Calculated properties

## Os₇U₄Ge₆ [Im3̄m]
DFT (r2SCAN) results
site moments (U): 1.82 μB

## Na₃CmI₆ [C2]
r2SCAN+rVV10 results
site moments (Cm): 6.83 μB

## Pt₅TiMg₄ [P4/mmm]
DFT (r2SCAN) results
site moments (Ti): 0.53 μB

## Au₂ZrMg [P4/mmm]
DFT (r2SCAN) results
site moments (Zr): 0.46 μB

## Au₂CuF₈ [P2₁/c]
DFT (r2SCAN) results
site moments (Cu): 0.77 μB

## NiGd [Cmcm]
DFT (r2SCAN) results
site moments (Gd): 7.16 μB
site moments (Ni): -0.17 μB
expt.: ordered moment = 0.12 μB (for Ni, roughly, spin and orbital parts together, opposite to the Gd moments, at 25 K, by x-ray magnetic circular dichroism, on a polycrystal)

## Na4BaCu3F12 [Im-3]
r2SCAN+U results
site moments (Cu): 0.78 μB
site moments (F): 0.05 μB

## GaZnFe₁₄ [Cmmm]
DFT (r2SCAN) results
site moments (Zn): -0.09 μB
site moments (Ga): -0.13 μB

## Bi₃Pd₁₂Fe [P4/mmm]
DFT (r2SCAN) results
site moments (Fe): 3.59 μB

## Cr₂MnSe₂S₂ [F4̄3m]
DFT (r2SCAN) results
site moments (Cr): 2.87 μB
site moments (Se): -0.10 μB
site moments (S): -0.07 μB

## Fe2Co5 [P-1]
DFT (r2SCAN) results
site moments (Fe): 2.90 μB

## TiTaMn2 [P4/mmm]
DFT (r2SCAN) results
site moments (Ti): -0.39 μB
site moments (Ta): -0.23 μB
site moments (Mn): 0.75 μB

## AlCo₆Sc₁₂ [Im3̄]
DFT (r2SCAN) results
site moments (Sc): -0.14 μB
site moments (Co): 0.83 μB

## NbNiMg₃₀O₃₂ [P4/mmm]
r2SCAN+U results
site moments (Ni): -1.69 μB
site moments (Nb): 1.43 μB

## Na3Tl3CrBr8 [C2/m]
r2SCAN+U+rVV10 results
site moments (Cr): 3.61 μB

## CoRh5Pt6 [Immm]
DFT (r2SCAN) results
site moments (Co): 2.31 μB